Computed values

Nb3MoSe8 (niobium molybdenum selenide) (space group Pmm2), (010) biaxial strain, ε = +3% by DFT-LDA -> calculated energy gap 0.00 eV
GeSi3O8 (space group P312), P312 order with 50% unlike pairs by PBE0@PBE -> calculated energy gap 7.29 eV
LaFeSi (lanthanum iron silicide) (space group P4/nmm), under 5 GPa pressure by DFT (PBE) -> calculated energy gap 0.00 eV
palladium thiophosphate (space group P-3m1), -3% [1-100] uniaxial strain by HSE06@PBE -> calculated energy gap 2.47 eV [measured: unstrained Pd3P2S8 (P-3m1): band gap 2.12 eV]
PdNiGe (palladium nickel germanide) (space group P3m1), (0001) biaxial strain, ε = +0.8% by DFT (PBE) -> calculated energy gap 0.00 eV
InGaCl2Br2 (space group C2/m), (100) biaxial strain, ε = +1% by DFT-LDA -> calculated energy gap 1.65 eV
cassiterite (tin(IV) oxide), (001) biaxial strain, ε = +2% by GLLB-SC -> calculated energy gap 2.40 eV [measured: unstrained SnO2 (P42/mnm): band gap 3.6 eV (300 K, optical)]
HfMoCN (space group Pm) by DFT (PBEsol) -> calculated energy gap 0.00 eV
LiHFePO5 (space group P-1), spins ferromagnetic by r2SCAN0 -> calculated energy gap 4.73 eV
tetragonal perovskite barium metatitanate, -1.5% [001] uniaxial strain by DFT (PBEsol) -> calculated energy gap 1.75 eV [measured: unstrained BaTiO3 (perovskite, P4mm): band gap 3.22 eV]
Sc2AlBN4 (space group Pm), in the Ga2AlBN4 lattice by DFT (PBE) -> calculated energy gap 1.57 eV
cubic magnesium dioxide, under biaxial strain of +1% in the (110) plane, other dimensions fixed by DFT-LDA -> calculated energy gap 3.89 eV [measured: MgO2 (Pa-3): optical gap 4.41 eV (nanostructure, UV-Vis absorption)]
RuIrSi4 (space group R-3m) by DFT (PBEsol) -> calculated energy gap 0.00 eV
HfZrSnGeO8 (space group Pm) by GW (G0W0 from PBEsol) -> calculated energy gap 3.81 eV
orthorhombic perovskite lanthanum scandium oxide, +3% strain along the [001] axis, no transverse cell relaxation by DFT (PBEsol) -> calculated energy gap 3.78 eV [measured: unstrained LaScO3 (Pnma): band gap 6.0 eV (onset of optical conductivity)]
ordered GeS0.25Se1.75 (space group C2), (010) biaxial strain, ε = +1% by HSE06@PBE -> calculated energy gap 2.63 eV
BN (space group F-43m), -2.4% biaxial strain in the (001) plane, other dimensions held by HSEsol -> calculated energy gap 5.51 eV [measured: unstrained BN (cubic, F-43m): band gap 6.4 eV]
TaPF (space group P3m1), +2% uniaxial strain along [1-100] by r2SCAN+rVV10 -> calculated energy gap 0.00 eV
ordered Sc0.75Al0.25N (space group C2/m), (001) biaxial strain, ε = -0.8% by HSE06 hybrid DFT -> calculated energy gap 1.30 eV
Cd3MgZn2O6 (cadmium magnesium zinc oxide) (space group P31m), +1% [11-20] uniaxial strain by PBE0@PBE -> calculated energy gap 2.47 eV
cubic calcium difluoride, (111) biaxial strain, ε = +0.5% by GW (G0W0 from PBE) -> calculated energy gap 10.89 eV [measured: unstrained CaF2 (fluorite, Fm-3m): band gap 12.2 eV (low temperature)]
Eu2GaAl3 (space group R-3m), -1.5% biaxial strain in the (0001) plane by DFT (PBE) -> calculated energy gap 0.00 eV
Tl3InGa2C3 (thallium indium gallium carbide) (space group P-62m) by r2SCAN meta-GGA -> calculated energy gap 0.00 eV
Cs2TlBiBr6 (space group Fm-3m) by DFT (PBEsol) -> calculated energy gap 1.61 eV